We ran r²SCAN on Pb2Mg2Sn2Te3Se3 (Pm, monoclinic) (1 + 1 superlattice) and found that its calculated band gap is 0.29 eV.

When MoNi3Cu2Pd2 (Pm, monoclinic) (2 + 2 superlattice) is calculated with HSE06, the calculated band gap is 0.00 eV.

When BaLiAgGa (P2_1/m, monoclinic) (2 + 2 superlattice) is calculated with WC, the calculated band gap is 0.00 eV.

We ran HSE06 on Al2SbAs (P-42_1m, tetragonal) (2 + 2 superlattice) and found that its calculated band gap is 1.60 eV.

In the lab, GaP (P63mc) shows a band gap of 2.19 eV (nanostructure, film, 10 K, photoluminescence excitation). We ran r2SCAN+rVV10 on wurtzite GaP (P63mc) and found that its calculated band gap is 1.73 eV.

We ran HSE06 on ZnAsP (R3m, rhombohedral) and found that its calculated band gap is 0.00 eV.

When Fe2Co4ZnSi (P4/nmm, tetragonal) (2 + 2 superlattice) is calculated with LDA, the calculated band gap is 0.00 eV.

When BaSr2CaIr4 (Pm, monoclinic) (2 + 2 superlattice) is calculated with mBEEF, the calculated band gap is 0.00 eV.

We ran MN12-L on BGe2As (I-42d, tetragonal) and found that its calculated band gap is 0.37 eV.

We ran HSE06 on SrLiBiTe3 (P21/m) and found that its calculated band gap is 1.76 eV.

When ZnCd5SeSTe4 (P3m1, trigonal) (1 + 1 superlattice) is calculated with CAM-B3LYP, the calculated band gap is 3.55 eV.

We ran HSE06 on Ti3Mn3O (P31m) (1 + 1 superlattice) (remark: doubtful) and found that its calculated band gap is 0.00 eV.

When Nb2Pd3Pt3 (Pmmm) (1 + 1 superlattice) is calculated with PBEsol, the calculated band gap is 0.00 eV.

When WC2 (R-3m, rhombohedral) is calculated with HISS, the calculated band gap is 0.00 eV.

When a sheet of NbS2H is calculated with LDA, the calculated band gap is 2.32 eV.

Experiment gives SnSeS (alloy, P-3m1) a band gap of 1.59 eV (nanostructure, diffuse reflectance). When Janus SnSeS (P3m1) (1 + 1 superlattice) is calculated with r2SCAN+rVV10, the calculated band gap is 1.27 eV.